First-principles data

When monoclinic PdNiGe₂ (space group P2₁/m, No. 11) ((001) in-plane biaxial strain of -0.5%) is calculated with DFT (PBE), the longest Ni–X distance (X = first-shell neighbor) is 2.948 Å and the strain perpendicular to the (001) plane is 0.615 %.
When tetragonal Sc₂InN₃ (space group P4/mmm, No. 123) is calculated with DFT (PBEsol), the ΔHf is -1.28 eV/atom.
When monoclinic ordered W₀.₂₅Mo₀.₇₅N (space group C2/m, No. 12) (+4.5% shear deformation between [100] and [010]) is calculated with DFT (PBE), the DOS within ~0.2 eV of EF is 0.464 states/eV per atom, the total energy per atom referenced to zero strain is 16.44 meV per atom and the τ is 11.47 GPa.
We ran DFT (PBEsol) on orthorhombic InS (space group Pnnm, No. 58) (+1.5% shear deformation between [100] and [001]) (remark: without LO-TO splitting) and found that its top zone-centre optical mode is 318 cm-1. Experiment gives unstrained InS (Pnnm) a highest zone-centre phonon of 317.6 cm⁻¹ (single crystal, 300 K, Raman scattering).
We ran PBE+D3(BJ) on MgCd2Zn2S5 (space group R3m) (remark: doubtful) and found that its lowest optical phonon frequency at Γ (imaginary shown as negative) is 29.97 cm-1.
We ran MACE-MPA-0 (machine-learned potential) on monoclinic SnSi₁₁ (space group Cm, No. 8) and found that its lowest optical phonon frequency at Γ (imaginary shown as negative) is 80.98 cm-1.
When gray tin (Sn) ((111) in-plane biaxial strain of -0.5%) is calculated with RPBE, the DOS within ~0.2 eV of EF is 0.038 states/eV per atom.
When PbTiO4 (space group Cmmm) (+2.4% biaxial strain in the (001) plane) is calculated with PW91, the hole eff. mass (directional harmonic avg.) is 1.875 m_e.
We ran PW91 on trigonal BeZnSe₂ (space group P3m1, No. 156) and found that its volume per atom is 20.3 Å³ per atom.
When monoclinic In₄P₂AsSb (space group Pm, No. 6) is calculated with HSEsol (remark: doubtful: the step to a band edge, which was taken from another method's bands, may not hold here), the computed VBM–CBM gap is 0.00 eV.
We ran DFT (PBEsol) on rhombohedral YAlO₃ (space group R-3, No. 148) (at a pressure of 4 GPa) and found that its relative volume change is -2.132 %.
When rhombohedral Li₃AlH₆ (space group R-3, No. 148) (+2% uniaxial strain parallel to [0001]) is calculated with HSE06@PBE, the computed VBM–CBM gap is 4.53 eV.
We ran RPBE on Ruddlesden-Popper Sr₂ZrO₄ ((001) in-plane biaxial strain of +0.8%) and found that its volume per atom is 16.4 Å³ per atom.
When InGa5P3As3 (space group Pm) (-3% uniaxial strain along [100]) is calculated with MACE-MPA-0 (machine-learned potential), the volume per atom is 22.8 Å³ per atom.
When Ni4GeSi3 (space group Pm) is calculated with PET-OMat-S (machine-learned potential), the B0 is 156 GPa.
When rhombohedral Sn₂Ge₃Se₃Te₂ (space group R3m, No. 160) (+2.4% strain along [010], no Poisson relaxation) is calculated with DFT (PBE), the total energy per atom referenced to zero strain is 3.846 meV per atom and the uniaxial stress (+ tensile, − compressive) is 1.829 GPa.